| Compound | Symmetry | System | expt. | Method | Remark | net spin moment [Bohr magnetons per atom] |
|---|---|---|---|---|---|---|
| Pd9Ni2Au | P4/mmm | at 6 GPa | - | DFT-PBEsol | - | 0.3 |
| GaFeTa2O8 | Cm | - | - | DFT-PBEsol | - | 0.4 |
| HfTiVS6 | P3m1 | - | - | HSE12s | - | 0.1 |
| BaYCrNiO5 | P4mm | - | - | N12-SX | - | 0.3 |
| MoRu4Ge3 | I4/mmm | - | - | SCAN | - | 0.2 |
| Fe3Sn | P6_3/mmc | - | saturation moment per atom = 1.7 μB (single crystal, 2 K, SQUID magnetometry) | DFT (r2SCAN) | - | 1.9 |
| MnCo3 | P-6m2 | on the lattice of WCo3 | unstrained Co0.75Mn0.25 (alloy, Fm-3m): saturation moment per atom = 0.5 μB (magnetisation) | r²SCAN+SOC | - | 2.2 |
| Ti2Co | I4/mmm | - | - | DFT-PBEsol | doubtful | 0.1 |
| Fe14AlPb | Cmmm | on the lattice of Fe14AlGe | - | DFT-PBEsol | - | 1.7 |
| TaNbCo4Mo2 | P-4m2 | on the lattice of TaNbW4Mo2 | - | DFT (r2SCAN) | - | 1.2 |
| C10H6Br2CuI4N2 | P-1 | - | - | r²SCAN+D3(BJ) | - | 0.0 |
| Rb2CoF4 | I4/mmm | +1% uniaxial strain along [110] | - | DFT-PBEsol | - | 0.4 |
| CsKUBr6 | F-43m | - | - | DFT-PBEsol | - | 0.2 |
| Ba2IrCuO6 | I4/m | +1% biaxial strain in the (100) plane | - | DFT (r2SCAN) | doubtful | 0.3 |
| Ti4RhCo3 | P4/mmm | on the lattice of Sc4RhCo3 | - | DFT-PBEsol | - | 0.4 |
| Ce2O3 | P-3m1 | -4.5% biaxial strain in the (11-20) plane | - | MS-PBEl | - | 0.4 |
| BaYMn4P4 | P4/mmm | at 6 GPa | - | DFT-PBEsol | - | 0.5 |
| L10 CoPt | - | - | net moment = 1.2 μB/atom | DFT-PBEsol | - | 1.1 |
| Hf5FeAg4 | P4/mmm | - | - | rev-vdW-DF2 | - | 0.0 |
| Tl2NiSnTe4 | I-42m | - | - | DFT-PBEsol | doubtful: it relaxed to a cell whose proportions differ from the given one's by over 8% | 0.0 |
| Co5Ni2Ge4 | P3m1 | - | - | DFT-PBEsol | - | 0.2 |
| Fe3As2O8 | P-1 | - | - | r²SCAN+rVV10 | - | 0.9 |
| Sc4TiSe3 | Cmmm | - | - | optB88-vdW | not the ground state | 0.4 |
| Ca2NdRuO6 | Fm-3m | on the lattice of Ba2NdRuO6 | - | DFT (r2SCAN) | doubtful: the run may have ended in a false, metastable or unconverged electronic or spin state | 0.3 |
| V2Pd3Pt3 | Fmmm | - | - | WC | - | 0.3 |
| Mn2Hf2CSi2 | I4/mmm | spins alternating (001) planes | - | r²SCAN+SOC | - | 0.0 |
| CuSiO3 | R3c | - | - | mBEEF | - | 0.2 |
| Co6NiSn2Si2 | P3m1 | - | - | mBEEF | - | 0.5 |
| Ni7Cu2 | P-62m | - | - | DFT (r2SCAN) | - | 0.5 |
| Fe2Co2Ni3 | Cmmm | - | - | DFT (r2SCAN) | - | 1.6 |
| MnFe2PtPd2 | C2/m | - | - | DFT-PBEsol | - | 1.7 |
| CuV3O8 | C2/m | - | - | DFT (LDA) | doubtful: the result may have an error that comes from the set-up or the analysis | 0.0 |